DFT results

## Ti2Ga (P63/mmc)
DFT-PBEsol results
a: 4.475 angstrom
c-axis length: 5.387 angstrom
ρ_calc: 5.882 g/cm³
⟨d_NN⟩: 2.620 angstrom
minimum atomic pair distance r_min: 2.584 angstrom
experiment: a = 4.51, c = 5.5 Å (Ni2In type, approximate composition, X-ray diffraction)

## BaLaAuSi3 (Amm2), As substituting for Si (site 1 of 6), 1 in 12
DFT-r2SCAN results
a: 4.286 angstrom
lattice constant b: 9.267 angstrom
c-axis length: 14.78 angstrom
average distance from the dopant site to its 3 nearest neighbors: 2.627 angstrom
volumetric strain based on volume per atom: 0.431 %

## BaCd2P2 (P-3m1, trigonal), point defect O_P, 1 in every 12 substituted
DFT-PBEsol results
a: 4.332 angstrom
c-axis length: 7.535 angstrom
average distance from the dopant site to its 4 nearest neighbors: 2.680 angstrom
volumetric strain based on volume per atom: -1.304 %

## CdB4Sn (Pmmm, orthorhombic), point defect Al_Cd, 1 in every 4 substituted
DFT-r2SCAN results
a: 3.102 angstrom
lattice constant b: 4.164 angstrom
c-axis length: 5.372 angstrom
average distance from the dopant site to its 12 nearest neighbors: 2.606 angstrom
volumetric strain based on volume per atom: -2.717 %

## TaTiSe4 (P-6m2, hexagonal)
PBE+D3(BJ) results
a: 3.435 angstrom
c-axis length: 12.12 angstrom

## ordered Ta0.5Nb0.5As (Imm2, orthorhombic), +0.5% (001) epitaxial strain, {001} in tetragonal indexing
DFT-PBEsol results
a: 3.442 angstrom
lattice constant b: 3.460 angstrom
c-axis length: 11.55 angstrom

## NbMo3S8 (Pmm2), V substituting for Mo (site 1 of 3), 1 in 6
PBE+D3(BJ) results
a: 3.192 angstrom
lattice constant b: 11.84 angstrom
c-axis length: 5.531 angstrom
average distance from the dopant site to its 6 nearest neighbors: 2.355 angstrom
volumetric strain based on volume per atom: -0.539 %

## ordered Mg0.2Zn0.8Se0.6Te0.4 (Cm, monoclinic), point defect As_Se (next to 4 Zn), doped with 6.67% arsenic
DFT-r2SCAN results
a: 13.86 angstrom
lattice constant b: 4.160 angstrom
c-axis length: 10.24 angstrom
average distance from the dopant site to its 4 nearest neighbors: 2.400 angstrom
volumetric strain based on volume per atom: -0.116 %

## ordered TiSnS2.5Te1.5 (Pm, monoclinic), point defect Cl_S (site 4 of 5), doped with 20% chlorine
PBE+D3(BJ) results
a: 6.618 angstrom
lattice constant b: 3.652 angstrom
c-axis length: 12.24 angstrom
average distance from the dopant site to its 3 nearest neighbors: 2.767 angstrom
volumetric strain based on volume per atom: 3.812 %

## TiTa3Al2C2 (P3m1)
DFT-r2SCAN results
a: 3.068 angstrom
c-axis length: 13.90 angstrom

## ordered Hf0.5Zr0.5AsBr (P2/m, monoclinic)
PBE+D3(BJ) results
a: 6.230 angstrom
lattice constant b: 3.535 angstrom
c-axis length: 6.477 angstrom
ρ_calc: 6.755 g/cm³
⟨d_NN⟩: 2.674 angstrom
β (conventional cell): 93.18 deg

## ZrTi2O (Cmmm, orthorhombic)
DFT-PBE results
a: 4.931 angstrom
lattice constant b: 8.114 angstrom
c-axis length: 6.068 angstrom
experiment: a = 4.838, b = 8.147, c = 6.107 Å (diffraction, on the paper's own axes)